DFT results

At the DFT-r2SCAN level, Lu2W3O12 (R-3c) shows a volume per atom of 21.1 A^3/atom.

According to DFT-HSE06, LiYTe2 (R-3m) has a theoretical smallest direct gap of 2.88 eV.

According to DFT-r2SCAN, tetragonal Rb2Li3InS4 (P4222, tetragonal) has a formation energy from the elements of -1.39 eV atom⁻¹.

According to DFT-HSE06, rhombohedral CaTiBr6 (R3, rhombohedral) has a theoretical smallest direct gap of 2.63 eV.

At the DFT-PBE level, a (001)-oriented tetragonal BaYPb surface (P4/nmm, tetragonal) shows a surface energy per unit area of 0.24 J m-2.

When Li2O2 (P63/mmc) is measured, the optical gap is 3.0 eV (powder, 295 K, UV/Vis diffuse reflectance). At the DFT-HSE06 level, hexagonal Li2O2 (P63/mmc) shows a theoretical energy gap of 4.44 eV.

According to HSE (33% exact exchange), GaN, doped with 10^17.7 cm⁻³ Mg, grown at 1400 °C with anion share 1 has an E_A − E_V of 0.461 eV.

At the r2SCAN+rVV10 level, the (0001) surface of CsTi3Bi5 (P6/mmm) (another cut) shows a surface energy per unit area of 0.35 J m-2.

At the VASP (RPBE) level, Pt3Au on Ir-covered Pd(111) shows a lowest exchange energy E_ex with the second layer of 0.48 eV, an overpotential for the oxygen reduction reaction of 0.639 V, an overpotential for the hydrogen evolution reaction of 0.13 V and a dissolution potential U_diss of 1.38 V.

Measurements on K2NiAs2 (Cmcm) find a volume of 26.32 Å³/atom (diffraction). According to r2SCAN+rVV10, orthorhombic K2NiAs2 (Cmcm, orthorhombic) has a volume per atom of 25.7 A^3/atom.

According to DFT-r2SCAN, monoclinic Cs2Zr2O5 (C2/m, monoclinic) has a volumetric mass density of 4.72 g/cm3, an E_hull (compound itself excluded from the hull) of 34 meV per atom and a crystal binding energy relative to isolated atoms of 5.99 eV atom⁻¹.

At the DFT-r2SCAN level, the hydrogen interstitial in tetragonal Ni6InSb (P4/mmm, tetragonal) shows an E_bind (single H interstitial) of 0.47 eV, a ΔV on adding one H atom of 1.6 Å^3 and a Δμ_tot of the cell upon incorporation of a single H atom of -0.53 μ_B.

At the DFT-PBE level, a (110)-oriented cubic Pa3Sb surface (Pm-3m, cubic) shows a work function Φ of 3.34 eV.

Experimentally, BaCO3 (Pnma) has a density of 4.29 g/cm³ (293 K). At the r2SCAN+rVV10 level, witherite (BaCO3) shows a volumetric mass density of 4.39 g/cm3, an E_hull (compound itself excluded from the hull) of -390 meV per atom and a crystal binding energy relative to isolated atoms of 6.19 eV atom⁻¹.

According to HSE06+D3, Na2PdCl6 (P21/c) has a magnetic moment of 0.00 μB/atom.

At the r2SCAN+rVV10 level, tetragonal Ba2CdCl2F4 (I4/mmm, tetragonal) shows a volume per atom of 19.3 A^3/atom.

At the DFT-r2SCAN level, rhombohedral Ni5Zn3Ge2 (R-3m, rhombohedral) shows a volume per atom of 11.8 A^3/atom.

According to DFT-HSE06, NaReN2 (P63/mmc) has a theoretical smallest direct gap of 2.62 eV.

At the DFT-r2SCAN level, a (101)-oriented tetragonal SrRhGe3 surface (I4mm, tetragonal) shows a surface energy per unit area of 1.01 J m-2.

According to DD-r2SCANH with spin-orbit coupling, Ba2P2O7 (C2/c) has a DD-r2SCANH minimum direct gap minus fundamental gap of 0.09 eV.

At the DFT-PBE level, Li4La3Ge4 (Immm) shows a formation energy from the elements of -0.68 eV atom⁻¹.

According to RPBE, the (001) surface of La2RhGa (Amm2) (remark: on the second side of (001), nearest to Ga) has a final-state energy E_FS for N2 dissociation (adjacent fragments, RPBE) of -1.91 eV.

According to our DFT code (PBEsol), MoSe2: monolayer MoSe2 with 1 C, 1 O and 1 H added, and 1 Se removed, structure f17c6b has an E − E_initial of 0.16 eV.

Measurements on LiOH·H2O (C2/m) find a density of 1.51 g/cm³ (monoclinic). At the rev-vdW-DF2 level, monoclinic LiOH·H2O (C2/m, monoclinic) shows a volumetric mass density of 1.52 g/cm3 and an E_hull (compound itself excluded from the hull) of -20 meV per atom.